DFT results

PET-MAD-S 1.6 (machine-learned potential) predicts that InGa2N3 (P3m1) has a formation enthalpy of -0.4 eV/atom.
GGA-PBEsol predicts that ZrHfN (Cmmm) (-0.8% equibiaxial strain in (100)) has a N(E_F) of 0.469 states/eV per atom, a strain energy of 2.865 meV/atom and an average in-plane normal stress (+ tensile, − compressive) of -3.621 GPa.
GGA-PBE predicts that Al4Ni2PtCo (I4/mmm) (-1.5% equibiaxial strain in (001)) has a magnetization M of 0.1 μB per atom.
rev-vdW-DF2 predicts that Ge2PbC3 (P3m1) has a mass density of 7.459 g/cm^3, a mean nearest-neighbour distance of 1.963 Å, an a of 2.997 Å, a c-axis length of 11.12 Å and an average distance from the Pb site to its first coordination shell of 2.441 Å.
r²SCAN gives Ge3SiC2 (P3m1) (at 4 GPa) a cell volume per atom of 16 A^3/atom.
PBE+D3 gives ordered Sn0.5Ge0.25Si0.25 (Pm) (sheared by +2.4% between the [010] and [100] axes) a near-Fermi-level density of states (DOS, window half-width ≈ 0.4 eV) of 0.088 states/eV per atom, a strain energy of 1.635 meV/atom and a shear stress σ_s of 0.773 GPa.
GFN1-xTB (tight binding) gives Ge3C (P3m1) a c33 of 208.5 GPa and a c44 of 34.07 GPa.
SevenNet-0 (machine-learned potential) gives TaWTe8 (P422) (remark: doubtful: it relaxed to a cell whose proportions differ from the given one's by over 8%) a cell volume per atom of 30 A^3/atom.
GGA-PBEsol predicts that PbGa2 (P-3m1) (same cell size and shape as Al2Pb) has a calculated electronic band gap of 0.0 eV.
PBE+D3(BJ) gives Li2As3 (C2/m) a formation enthalpy of -0.2 eV/atom.
GGA-PBEsol gives perovskite MgGeO3 (Pnma) (+0.5% biaxial strain in the (001) plane) (remark: without LO-TO splitting) a highest phonon wavenumber at q = 0 (without LO–TO splitting) of 733 cm-1. In the lab, unstrained MgGeO3 (R-3) shows a highest zone-centre phonon of 719 cm⁻¹ (powder, 293 K, Raman spectroscopy).
LDA gives a two-dimensional (2D) nanosheet of indium monotelluride (InTe) (under an in-plane biaxial strain of +0.5%) a conduction band minimum below the vacuum level of 4.0 eV.